Computed values

Formula & Space group & System & Method & Remark & Result & observed \\
\hline
Sc$_4$Ni$_2$ZnGa & No. 166 & - & DFT-PBEsol & - & lowest optical-branch frequency at the BZ center (negative for an imaginary mode) 63.54 cm-1 & - \\
Ni$_4$Bi$_2$Sb$_2$As$_3$P & No. 1 & - & DFT-HSE06 & doubtful: it includes the strain energy of another functional's geometry & energy of mixing ΔE$_{mix}$ (reference states: Ni$_2$BiSbAs$_2$ and Ni$_2$BiSbP$_2$, both in space group P21) 1.097 meV per atom & - \\
Ba4PdCuZn2 & P-6m2 & In substituting for Pd, 1 in 4 & r2SCAN+SOC & - & density of states N(E) averaged over approximately E$_F$ ± 0.4 eV 0.824 states/eV per atom & - \\
YInSe3 & R3c & (11-20) surface, 3.5 Å film & DFT-PBEsol & - & average distance from each atom to its closest neighbor 2.631 Å; slab thickness between the outermost nuclei 2.329 Å; shortest interatomic distance 2.575 Å & - \\
PbSnPo$_2$ & No. 166 & (10$\bar{1}$0) surface, 8.0 Å thin film & HISS & - & ionization potential 4.97 eV & - \\
PtVMoSe$_6$ & No. 8 & ultrathin sheet, 2-layer slab & DFT (LDA) & - & work function 5.67 eV & - \\
SrMgLaIn & F-43m & neutral Mg-on-La antisite, 32-atom cell, from the pure elements & DFT-PBEsol & - & formation energy 0.63 eV & - \\
ZrV3C4 & R-3m & (11-20) surface, 7.5 Å film & DFT-PBEsol & - & density of states N(E) averaged over approximately E$_F$ ± 0.2 eV 0.498 states/eV per atom & - \\
LuPtP & No. 187 & (11$\bar{2}$0) surface, 10.1 Å thin film & DFT-HSE06 & - & density of states N(E) averaged over approximately E$_F$ ± 0.2 eV 0.265 states/eV per atom & - \\
BaPdTe & P63/mmc & neutral Ba vacancy, 24-atom cell & DFT-HSE06 & - & computed max. energy gap near E$_F$ 0.584 eV; computed HOMO-LUMO gap 0.000 eV & - \\
TiMo$_3$S$_6$Se$_2$ & No. 25 & neutral selenium monovacancy, supercell of 48 atoms & OFR2 & - & density of states N(E) averaged over approximately E$_F$ ± 0.4 eV 0.376 states/eV per atom & - \\
InGaN$_2$ & No. 115 & - & evGW0@r2SCAN & - & computed max. energy gap near E$_F$ 1.057 eV; computed HOMO-LUMO gap 1.057 eV & In0.5Ga0.5N (alloy, wurtzite, P63mc): band gap = 1.75 eV (film, 295 K, optical absorption) \\
Sc$_3$PdAl$_3$Si$_2$ & No. 189 & (10$\bar{1}$0) surface, 11.4 Å thin film & DFT-r2SCAN & - & surface energy σ 1.42 J m-2 & - \\
SrPb4S5 & Immm & - & DFT-HSE06 & - & atomic volume 26.8 Å³ per atom & - \\
Sr$_2$SeBr$_2$ & No. 166 & ultrathin sheet, 3-layer slab & PBEsol+D3(BJ)+SOC & - & computed energy band gap 3.25 eV & - \\
Mg$_3$MnO$_4$ & No. 139 & (100) surface, 8.5 Å thin film & DFT-PBEsol & not the ground state & computed energy band gap 0.00 eV & - \\
Pb$_2$CdSnSe$_4$ & No. 160 & (11$\bar{2}$0) surface, 8.4 Å thin film & DFT-PBEsol & - & ionization potential 4.66 eV & - \\
Fr$_2$Se & No. 225 & (110) surface, 11.9 Å thin film & DFT-r2SCAN & - & surface energy σ 0.18 J m-2 & - \\
CoRh$_2$S$_4$ & No. 227 & - & DFT-HSE06 & - & density of states N(E) averaged over approximately E$_F$ ± 0.4 eV 0.497 states/eV per atom & - \\
Bi4Ge3O12 & I-43d & - & DFT (LDA) & doubtful: it includes the strain energy of another functional's geometry & E$_f$ -1.80 eV atom⁻¹ & - \\
NbB$_2$ & No. 164 & chlorine at the boron position, 1 out of 36 & PBEsol+DMFT & - & max. long-lived d moment (PM state) 0.091 Bohr magnetons; largest unscreened (instantaneous) d-shell local moment 1.685 Bohr magnetons & - \\
PtCuAl & F-43m & (110) surface, 8.2 Å film & DFT-r2SCAN & - & work function 4.56 eV & - \\
Lu$_2$S$_3$O & No. 8 & - & DFT-r2SCAN & - & shear sound speed (polycrystalline) 2.308 km/s; Debye temperature Θ$_D$ from the average sound velocity 284.3 K & - \\
TaRh$_2$ & No. 65 & (100) surface, 7.8 Å thin film & PET-OMAD-S (machine-learned potential) & - & surface energy σ 2.72 J m-2 & - \\
Fe$_2$Al & No. 141 & (001) surface, 16.7 Å thin film & DFT-HSE06 & - & computed energy band gap 0.00 eV & - \\
La$_4$GeAs$_2$ & No. 122 & - & HSE12 & - & density of states N(E) averaged over approximately E$_F$ ± 0.4 eV 0.683 states/eV per atom & - \\
ilmenite NiTiO$_3$ & No. 148 & lutetium at the titanium position, 1 out of 8 & DFT-PBEsol & not the ground state & total magnetic moment per cell 15 Bohr magnetons; maximum spin magnetic moment on a single atom 1.490 Bohr magnetons & - \\
Bi4Si3O12 & I-43d & Ir substituting for Si, 1 in 6 & DFT-HSE06 & doubtful: it includes the strain energy of another functional's geometry & substitution energy E$_{sub}$ 9.56 eV & - \\
Mg2Pt9Sn & P4/mmm & neutral Pt vacancy (site 1 of 4), 24-atom cell & DFT-PBEsol & - & density of states N(E) averaged over approximately E$_F$ ± 0.4 eV 0.692 states/eV per atom & - \\
TiSn$_3$S$_4$Se$_4$ & No. 6 & aluminum at the tin position (site 3 of 3), 1 out of 6 & vdW-DF2 & - & computed HOMO-LUMO gap 0.000 eV & - \\
Ba$_2$SH$_2$ & No. 164 & selenium at the sulfur position, 1 out of 6 & DFT-PBEsol & - & substitution energy E$_{sub}$ 0.24 eV & - \\
KNiAu3C6N6 & P312 & neutral C vacancy, 34-atom cell, from the pure elements & DFT-PBEsol & - & formation energy 3.00 eV & - \\